DFT results

Q: What does r2SCAN meta-GGA give for cubic perovskite PbTiO3 (under an applied pressure of 16 GPa)?
A: The volume is 11.4 Å3/atom.
As measured, PbTiO3 (P4mm) at ambient pressure has a volume of 12.66 Å³/atom (90 K, diffraction).

Q: What does DFT (PBEsol) give for Nb5B2Si in I4/mcm?
A: The volume is 13.9 Å3/atom.

Task: estimate the PET-OMAD-S (machine-learned potential) result for HgIn in R-3m.
Answer: volume 24.5 Å3/atom
In the lab, it shows a volume of 24.34 Å³/atom (diffraction).

Q: What does PBEsol+U give for MnO2 in P42nm?
A: The volume is 9.4 Å3/atom.
In the lab, MnO2 (P42/mnm) shows a volume of 9.25 Å³/atom (diffraction).

Q: What does SevenNet-0 (machine-learned potential) give for Hf3CoNiSi3 in Amm2?
A: The volume is 15.3 Å3/atom.

Q: What does PET-MAD-S 1.6 (machine-learned potential) give for Cu2Ag5In3 in Pm (under an applied pressure of 3 GPa)?
A: The volume is 17.7 Å3/atom.

Task: estimate the DFT (PBE) result for KHgCl3 in Pm-3m (at 2 GPa).
Answer: volume 28.7 Å3/atom

Task: estimate the DFT (PBE) result for Sr4Pb3 in I-43d (remark: doubtful).
Answer: volume 38.9 Å3/atom

Task: estimate the PET-MAD-S 1.6 (machine-learned potential) result for Hf2VCN2 in Immm (+2.4% isotropic strain within the (001) plane).
Answer: volume 11.3 Å3/atom

Task: estimate the DFT-LDA result for B20 NiSi.
Answer: volume 10.9 Å3/atom
In experiments on NiSi (Pnma), the volume is 12.10 Å³/atom (diffraction).

Q: What does PBE+D3(BJ) give for ordered Ga0.5Al0.5BN2 in P3m1 (under an applied pressure of 4 GPa)?
A: The volume is 9.5 Å3/atom.

Task: estimate the PBE+D3(BJ) result for AuLi3 in Fm-3m.
Answer: volume 14.3 Å3/atom
In the lab, it shows a volume of 15.64 Å³/atom (diffraction).

Q: What does MACE-MPA-0 (machine-learned potential) give for ordered In0.5Al0.5N in P3m1?
A: The volume is 13.2 Å3/atom.

Task: estimate the SevenNet-0 (machine-learned potential) result for TiNbN2 in P4/mmm.
Answer: volume 10.4 Å3/atom

Q: What does DFT (PBEsol) give for WMo2N3 in C2/m?
A: The volume is 9.9 Å3/atom.

Task: estimate the DFT (PBEsol) result for ordered Sc0.5Ga0.5N in P4/mmm.
Answer: volume 10.5 Å3/atom

Q: What does DFT-LDA give for Rh2O3(II)-type Ga2O3?
A: The volume is 9.3 Å3/atom.
Measurements on Ga2O3 (C2/m) find a volume of 10.44 Å³/atom (273 K, diffraction).

Task: estimate the r²SCAN+SOC result for half-Heusler NbRuSb in F-43m.
Answer: volume 19.5 Å3/atom

Q: What does r2SCAN meta-GGA give for KLaZrTiO6 in I-4 (+1.5% biaxial strain in the (001) plane)?
A: The volume is 13.1 Å3/atom.

Task: estimate the rigid-ion Morse (force field) result for ordered Zr0.25Ti0.75O2 in Cm (+0.8% isotropic strain within the (100) plane).
Answer: volume 13.0 Å3/atom

Q: What does DFT (PBE) give for GeSb2Te4 in I-4m2?
A: The volume is 32.2 Å3/atom.

Task: estimate the CHGNet 0.3.0 (machine-learned potential) result for ordered Sn0.5Ge0.5Se in R-3m (-2.4% isotropic strain within the (0001) plane).
Answer: volume 24.7 Å3/atom

Task: estimate the PBE+D3(BJ) result for KI in P63/mmc (under an applied pressure of 1 GPa).
Answer: volume 40.3 Å3/atom
In the lab, KI (Fm-3m) at ambient pressure shows a volume of 43.78 Å³/atom (diffraction).

Task: estimate the DFT (PBEsol) result for Ru2Ni2SiGe in P3m1 (at 2.5 GPa).
Answer: volume 12.0 Å3/atom

Task: estimate the DFT (PBE) result for Ag2Hg in P63/mmc.
Answer: volume 19.7 Å3/atom

Q: What does r2SCAN meta-GGA give for RbLaS2 in R-3m?
A: The volume is 30.9 Å3/atom.
Measurements on it find a volume of 30.54 Å³/atom (293 K, diffraction).

Q: What does MACE-MPA-0 (machine-learned potential) give for NaGe2N3 in Cmc21 (ε_[010] = -0.75%, uniaxial)?
A: The volume is 12.6 Å3/atom.

Q: What does DFT (PBEsol) give for ScNbSn4 in F222 (+1% biaxial strain in the (010) plane)?
A: The volume is 21.5 Å3/atom.

Q: What does DFT (PBE) give for 21R-SiC in R3m (-0.8% biaxial strain in the (0001) plane)?
A: The volume is 10.3 Å3/atom.
In experiments on unstrained SiC (P3m1), the volume is 10.34 Å³/atom (diffraction).

Q: What does SevenNet-0 (machine-learned potential) give for PtPdGeSi in Pmn21?
A: The volume is 16.0 Å3/atom.

Task: estimate the DFT-LDA result for HgZnPI in Pmm2 (-1% isotropic strain within the (001) plane).
Answer: volume 26.8 Å3/atom

Task: estimate the DFT (PBEsol) result for GeSi6C in Pm (ε_[010] = +2.4%, uniaxial).
Answer: volume 17.7 Å3/atom